At the r²SCAN level, alpha-NiMoO<sub>4</sub> (C2/m) (biaxially strained by +0.8% in the (001) plane) (remark: doubtful) shows an electron band mass of 1.89 mₑ.
According to HSE, Ni<sub>4</sub>AgSe<sub>8</sub> (F-43m) (under uniaxial strain of +0.8% in the [111] direction) has a V/N of 20.2 Å^3/atom.
At the BEEF-vdW level, WMn2InB4 (Pmmm) shows a DOS within ~0.2 eV of E<sub>F</sub> of 0.445 states/eV per atom, a spin polarisation near the Fermi level of -25.91 % and a largest local spin magnetic moment μ<sub>spin</sub> of 1.619 Bohr magnetons.
At the RPA@r2SCAN level, MgLaNi<sub>2</sub>Bi<sub>2</sub> (P-3m1) shows a formation enthalpy of -0.45 eV per atom.
According to r2SCAN+SOC, TiTe<sub>3</sub> (P4/mmm) has a DOS within ~0.2 eV of E<sub>F</sub> of 0.587 states/eV per atom, a largest local spin magnetic moment μ<sub>spin</sub> of 1.642 Bohr magnetons and a magnitude of the largest atomic orbital magnetic moment of 0.004 Bohr magnetons.
At the GGA-PBEsol level, B19 TiPd (Pmma) (under uniaxial strain of +1% in the [001] direction) shows a DOS within ~0.2 eV of E<sub>F</sub> of 1.148 states/eV per atom, an average Fermi velocity of 2.996 10⁵ m/s, an energy difference ΔE with respect to the unstrained lattice of 0.739 meV/atom and a uniaxial stress (tension positive) of 1.840 GPa.
According to AM05, hcp Sn has a DOS within ~0.2 eV of E<sub>F</sub> of 0.507 states/eV per atom and a ΔE (vs. I4/mmm phase) of 3.61 meV/atom.
According to HSE, BaGeBr<sub>6</sub> (Fm-3m) has a crystallographic density D<sub>x</sub> of 3.150 g/cm^3, a mean distance to the closest neighbouring atom of 2.564 Å, an a of 11.33 Å and a mean Ba-site bond distance (CN = 6) of 3.189 Å.
According to r²SCAN, Y<sub>2</sub>Hf<sub>2</sub>Rh<sub>3</sub> (R-3m) has a crystallographic density D<sub>x</sub> of 9.474 g/cm^3, a mean distance to the closest neighbouring atom of 2.798 Å, an a of 4.548 Å, a length of lattice vector c of 24.76 Å and a mean radius of the first coordination shell around the rhodium site of 2.976 Å.
At the r²SCAN level, IrGa (Pnma) (same cell size and shape as IrSi) shows a mean distance to the closest neighbouring atom of 2.463 Å and a mean Ga-site bond distance (CN = 8) of 2.533 Å.
According to rSCAN, In<sub>2</sub>Ge (Fm-3m) (remark: doubtful) has a DOS within ~0.2 eV of E<sub>F</sub> of 0.229 states/eV per atom and an average Fermi velocity of 8.914 10⁵ m/s.
At the LAK level, Ru<sub>9</sub>Pt (P-6m2) (2.5 GPa) shows a DOS within ~0.2 eV of E<sub>F</sub> of 0.842 states/eV per atom.
At the r2SCAN+D3(BJ) level, Cu<sub>2</sub>ZnCdGa<sub>2</sub>S<sub>6</sub> (P1) (biaxially strained by +2.4% in the (001) plane) shows an electron band mass of 0.16 mₑ.
According to HISS, C14H16N2Se6 (P-1) (at 4 GPa) has a calculated band-gap energy of 1.54 eV.
According to LDA, Cs<sub>2</sub>InCl<sub>5</sub> (P4/mmm) (remark: doubtful: it includes the strain energy of another functional's geometry) has a formation enthalpy of -1.82 eV per atom.
According to r2SCAN-L, Ba<sub>5</sub>P<sub>4</sub> (Cmce) has a calculated band-gap energy of 1.09 eV.
According to GGA-PBEsol, Nb<sub>4</sub>O<sub>5</sub> (P4<sub>2</sub>/nmc) (biaxially strained by -1.2% in the (100) plane) has a V/N of 11.5 Å^3/atom. Experiment gives unstrained Nb4O5 (P42/nmc) a volume of 11.83 Å³/atom (diffraction).
According to SCAN, NaLaIn2I6 (R3) (-1.5% uniaxial strain along [0001]) has a m<sub>h</sub>* (harmonic average over directions) of 1.408 mₑ.
According to GLLB-SC, Pb<sub>2</sub>SnZnS<sub>4</sub> (Pm) (8 GPa) has a calculated minimum direct band gap of 1.849 eV.
According to r2SCAN+D3(BJ), C<sub>16</sub>H<sub>8</sub>Br<sub>8</sub>GaS<sub>4</sub>Se<sub>8</sub> (C2/c) (under uniaxial strain of -1% in the [001] direction) has a DOS within ~0.4 eV of E<sub>F</sub> of 0.069 states/eV per atom.
According to MACE-MPA-0 (machine-learned potential), Pb<sub>2</sub>SeS (P4/mmm) has a formation enthalpy of -0.55 eV per atom.
At the WC level, Pd<sub>8</sub>Mn (I4/mmm) shows a DOS within ~0.2 eV of E<sub>F</sub> of 1.373 states/eV per atom, a spin polarisation near the Fermi level of 12.56 % and a largest local spin magnetic moment μ<sub>spin</sub> of 3.811 Bohr magnetons.
At the AM05 level, HfO (I4<sub>1</sub>md) shows a calculated band-gap energy of 0.00 eV.
At the v2-sregTM level, C<sub>5</sub>H<sub>12</sub>Te<sub>4</sub> (I-4) shows an electron band mass of 1.06 mₑ.